Computed values

| Compound | Space group | System | measured | Functional | Result |
|---|---|---|---|---|---|
| Ru2CuAl | Pmm2 | - | - | GGA-PBE | density of states within about 0.2 eV of the Fermi energy 0.979 states/eV per atom; average Fermi velocity 2.760 10⁵ m/s |
| zinc-blende SiGe | F-43m | biaxially strained by +1% in the (001) plane | - | BLYP | hole eff. mass (directional harmonic avg.) 0.072 m_e; strain energy per atom 1.750 meV atom⁻¹; mean in-plane stress (negative in compression) 1.272 GPa |
| Si2N | P4_2/mnm | - | - | GGA-PBEsol | density of states within about 0.2 eV of the Fermi energy 0.289 states/eV per atom |
| Cd2SeS | Cm | - | - | Stillinger-Weber (force field) | mean atomic volume 26.2 Å³ per atom |
| Mg2Si | Fm-3m | - | thermal conductivity 7.9 W/(m K) (300 K) | PET-MAD-S 1.6 (machine-learned potential) | orientation-averaged phonon thermal conductivity at 300 K 11.32 W/mK; isotopically pure lattice thermal conductivity κ_pure at 300 K, averaged over x, y and z 12.19 W/mK |
| Re2TaTi | P4mm | - | - | GGA-PBEsol | density of states within about 0.2 eV of the Fermi energy 0.494 states/eV per atom; average Fermi velocity 5.546 10⁵ m/s; arithmetic mean of the Voigt and Reuss shear moduli 112.5 GPa; Young's modulus E in the Hill approximation 295.1 GPa; stiffness matrix element C11 407.2 GPa; stiffness matrix element C12 198.9 GPa |
| beta-SiC | - | - | volume 10.35 Å³/atom (diffraction) | PET-MAD-S 1.6 (machine-learned potential) | mean atomic volume 10.3 Å³ per atom |
| InN | F-43m | - | - | GFN1-xTB (tight binding) | arithmetic mean of the Voigt and Reuss shear moduli 30.80 GPa; Young's modulus E in the Hill approximation 81.59 GPa; stiffness matrix element C11 110.4 GPa; stiffness matrix element C12 61.04 GPa; stiffness matrix element C44 35.72 GPa; Poisson's ratio from the Hill-averaged bulk and shear moduli 0.325 |